Calculated properties

compound & space group & case & theory & remark & result & expt. \\
\hline
Ga4N3As & Cm & - & AM05 & - & theoretical energy gap 0.0 eV & - \\
pyrite-type PtP2 & - & - & PBEsol & - & cell volume per atom 15 Å³/atom & volume = 15.40 Å³/atom (diffraction) \\
NiIrWV & Pmmm, #47 & - & vdW-DF-cx & - & cell volume per atom 13 Å³/atom & - \\
In3SbTe2 & Immm, #71 & at 0.5 GPa & HISS+SOC & - & theoretical energy gap 0.0 eV & - \\
BiY6O12 & R-3, #148 & -1.5% biaxial strain in the (11-20) plane & PBEsol & without LO-TO splitting & highest Γ-point phonon frequency 632 cm-1 & - \\
In3Ga2Al2N7 & I-4m2 & - & PBEsol & - & bulk modulus B_0 166 GPa & - \\
Sc2SbP & P63/mmc & - & PET-OMAD-S (machine-learned potential) & - & bulk modulus B_0 82 GPa & - \\
Ag3Pt & Pm-3m, #221 & +2% biaxial strain in the (111) plane & PBEsol & doubtful & mean Fermi speed 8.870 10⁵ m/s & - \\
SnSi6C & P-42m & +1.2% biaxial strain in the (001) plane & HSEsol & - & cell volume per atom 19 Å³/atom & - \\
AuCd-type PtMo & - & - & AM05 & - & D(E) averaged from about 0.2 eV below to about 0.2 eV above E_F 0.734 states/eV per atom; mean Fermi speed 3.735 10⁵ m/s & - \\
In6NP4As & P3m1, #156 & at 2 GPa & PBEsol & without LO-TO splitting & highest Γ-point phonon frequency 497 cm-1 & - \\
MgCaTe2 & R-3m, #166 & - & LDA & - & effective mass of electrons 0.29 m_e & - \\
VMo2CrO6 & R3 & at 8 GPa & HSE06 & - & cell volume per atom 9 Å³/atom & - \\
NiSrCl6 & R-3m, #166 & - & r2SCANh & - & theoretical energy gap 1.0 eV & - \\
In4Pd3Ir & P4/mmm, #123 & - & PBEsol & without LO-TO splitting & highest Γ-point phonon frequency 178 cm-1 & - \\
RhCuAl2 & P4/mmm & - & PBEsol & - & D(E) averaged from about 0.2 eV below to about 0.2 eV above E_F 0.357 states/eV per atom; mean Fermi speed 7.097 10⁵ m/s; polycrystalline shear modulus in the Voigt-Reuss-Hill approximation 61.91 GPa; Hill-averaged Young's modulus 165.8 GPa; orientationally averaged unscreened plasma frequency 6.436 eV; in-plane Drude plasma frequency 6.941 eV & - \\
AgCuHgGeS4 & I-4 & - & PET-OMat-S (machine-learned potential) & - & cell volume per atom 22 Å³/atom & - \\
Ti2Y2SiGe & Imma, #74 & - & MACE-MPA-0 (machine-learned potential) & - & polycrystalline shear modulus in the Voigt-Reuss-Hill approximation 53.93 GPa; Hill-averaged Young's modulus 133.2 GPa; maximum phonon frequency at Γ (simulation cell) 276.6 cm-1; energy of mixing ΔE_mix (reference states: YTiGe and YTiSi, both in space group P4/nmm) 1.370 meV atom⁻¹; Poisson's ratio (Hill) 0.235; longitudinal wave speed c_L in a polycrystal 5.564 km s⁻¹ & - \\
BS & Fmm2, #42 & on the lattice of BSe & HSE06+BSE & - & binding energy of the lowest Q = 0 exciton 0.476 eV; spectral position of the lowest-energy bright exciton 3.135 eV; RI at 589 nm (incl. excitons) 2.588 & - \\
ZnCoBa2O2Se2 & P3m1, #156 & on the lattice of Sr2CoZnO2Se2 & PBEsol & - & softest optical mode frequency at q = 0 (negative if unstable) 61.43 cm-1 & - \\
ScCo3Al4 & Im-3m & - & PBEsol & - & bulk modulus B_0 140 GPa & - \\
MgCaBa & I4mm, #107 & -1% biaxial strain in the (110) plane & r2SCAN+D3(BJ)-ATM & - & D(E) averaged from about 0.2 eV below to about 0.2 eV above E_F 1.026 states/eV per atom; mean Fermi speed 3.453 10⁵ m/s; energy relative to the unstrained structure 0.982 meV atom⁻¹; average in-plane normal stress (+ tensile, − compressive) -0.436 GPa & - \\
HfAuPtZn & F-43m & - & r²SCAN & - & cell volume per atom 17 Å³/atom & - \\
BiAg3S4 & I-42m, #121 & - & r2SCAN+SOC & - & formation energy per atom -0.1 eV per atom & - \\